DFT results

We ran GGA-PBE on the (010) surface plane of Co₃NiCu in Imm2 (3.5 Å thick) and found that its magnetic moment per atom is 1.24 μB/atom.
We ran GGA-PBEsol on the (010) surface plane of CrFeB₂ in Pmc2₁ (8.1 Å thick) and found that its magnetic moment per atom is 0.63 μB/atom.
When NiPS₄ in C2/m is calculated with r2SCAN+rVV10, the magnetic moment per atom is 0.17 μB/atom.
When the (001) surface of RuCo5 in P2/m (12.4 Å film) is calculated with GGA-PBE, the magnetic moment per atom is 1.51 μB/atom.
When GdFe3 in R-3m is calculated with PBEsol+U, the magnetic moment per atom is 2.96 μB/atom. In the lab, it shows a saturation moment per atom of 0.4025 μB (2 K, SQUID magnetometry).
We ran DFT-LDA on the (100) surface plane of C38-type MnAlGe (5.8 Å thick) and found that its magnetic moment per atom is 0.85 μB/atom.
When a (100) surface slab of VO₂ (thickness t ≈ 11 Å) is calculated with HSE06+D3(BJ)-ATM, the magnetic moment per atom is 0.33 μB/atom.
We ran GGA-PBEsol on Os₂CrFeSb₆As₂ in Cm and found that its magnetic moment per atom is 0.16 μB/atom.
When CaCu5-type GdCo₅ is calculated with rSCAN (remark: not the ground state), the magnetic moment per atom is 2.47 μB/atom. In experiments on it, the saturation moment per atom is 0.2667 μB (low-temperature magnetization).
We ran DFT-LDA on MnCo in Pm3̄m and found that its magnetic moment per atom is 1.97 μB/atom.
When a (001) film of VPt2 (about 13 Å thick, with Ni for the outermost Pt) is calculated with GGA-PBE, the magnetic moment per atom is 0.19 μB/atom.
We ran rev-vdW-DF2 on a two-dimensional (2D) nanosheet of FeOCl in Pmmn (1-layer) (remark: not the ground state) and found that its magnetic moment per atom is 1.32 μB/atom.
We ran DFT-LDA on the (110) surface of CoFe in Pm-3m (9.9 Å film) and found that its magnetic moment per atom is 2.20 μB/atom.
When RhCo in C2/m is calculated with DFT-LDA, the magnetic moment per atom is 0.96 μB/atom.
We ran r2SCAN meta-GGA on the (111) surface plane of CuRu₃ in Pm3̄m (8.6 Å thick) and found that its magnetic moment per atom is 0.61 μB/atom.
When a (110) film of Ta (about 9 Å thick, with Ti for the outermost Ta) is calculated with GGA-PBE, the magnetic moment per atom is 0.48 μB/atom.